Computed values

Compound; Symmetry; Method; Remark; Result; observed
TlInS2; I4/mcm, tetragonal; HSE06+D3; -; "calculated smallest direct band-gap energy Eg,dir 1.29 eV; calculated density 6.52 g/cm3; E_compound − E_competing phases 32 meV/atom"; TlInS2 (monoclinic layered, C2/c): smallest direct gap = 2.28 eV (300 K, optical measurements)
Cr3SbSe6; R-3, rhombohedral; r²SCAN+rVV10; -; calculated smallest direct band-gap energy Eg,dir 0.84 eV; -
AgAu3S2; R-3m, rhombohedral; HSE06; -; calculated smallest direct band-gap energy Eg,dir 2.37 eV; -
K4H3(OH); Fmm2, orthorhombic; HSE06; -; calculated smallest direct band-gap energy Eg,dir 4.75 eV; -
Cs2SnAs2; Ibam, orthorhombic; HSE06; -; calculated smallest direct band-gap energy Eg,dir 1.87 eV; -
Cs2GaIBr6; C2/c, monoclinic; HSE06; -; calculated smallest direct band-gap energy Eg,dir 3.61 eV; -
LiCaP; P4/nmm, tetragonal; HSE06; -; calculated smallest direct band-gap energy Eg,dir 1.85 eV; -
IrICl2; C2/m, monoclinic; HSE06; -; calculated smallest direct band-gap energy Eg,dir 2.55 eV; -
Li3WO3N; R3m, rhombohedral; HSE06; -; "calculated smallest direct band-gap energy Eg,dir 5.70 eV; calculated E_gap with SO coupling 5.64 eV"; -
TaO2I; Imm2; HSE06; -; calculated smallest direct band-gap energy Eg,dir 1.63 eV; -
CaCl2; C2/m, monoclinic; HSE06; -; "calculated smallest direct band-gap energy Eg,dir 6.83 eV; calculated density 1.83 g/cm3; E_compound − E_competing phases 45 meV/atom"; "CaCl2 (Pnnm): band gap = 10.5 eV (single crystal, XPS and quantum yield); CaCl2 (hydrophilite, Pnnm): density = 2.15 g/cm³"
SbSBr; Pnma, orthorhombic; HSE06+D3; -; "calculated smallest direct band-gap energy Eg,dir 2.55 eV; calculated density 5.13 g/cm3; E_compound − E_competing phases -42 meV/atom"; band gap = 2.2 eV (single crystal, photoconductivity spectrum), density = 4.94 g/cm³ (298 K, X-ray)
2H-MoS2; -; HSE06; -; calculated smallest direct band-gap energy Eg,dir 2.08 eV; -
SrSmCoO4; I4mm, tetragonal; r2SCAN; 4f levels left out; calculated smallest direct band-gap energy Eg,dir 1.11 eV; -
Ba2HfTiO6; Fm-3m, cubic; r2SCAN; -; calculated smallest direct band-gap energy Eg,dir 2.90 eV; -
RbCa(CO3)F; P-6m2; HSE06; -; calculated smallest direct band-gap energy Eg,dir 6.15 eV; -
Ra2SrF6; I4/mmm, tetragonal; HSE06; -; "calculated smallest direct band-gap energy Eg,dir 8.04 eV; calculated density 6.04 g/cm3; E_compound − E_competing phases 29 meV/atom"; -
Cs3Li3BiSb; R3m, rhombohedral; r2SCAN; -; calculated smallest direct band-gap energy Eg,dir 1.62 eV; -
SrLu2S4; Pnma, orthorhombic; r2SCAN; -; calculated smallest direct band-gap energy Eg,dir 2.14 eV; -
BiSbS2I2; Pmn2_1, orthorhombic; HSE06; -; calculated smallest direct band-gap energy Eg,dir 2.36 eV; -
WMo2Se6; P-6m2, hexagonal; HSE06; -; calculated smallest direct band-gap energy Eg,dir 1.68 eV; -
Ge2ICl7; Cm, monoclinic; HSE06; -; calculated smallest direct band-gap energy Eg,dir 3.93 eV; -
Cs2PdSe2; Immm, orthorhombic; HSE06; -; calculated smallest direct band-gap energy Eg,dir 2.39 eV; -
RbZn4As2P; P4/mmm, tetragonal; HSE06; -; calculated smallest direct band-gap energy Eg,dir 0.59 eV; -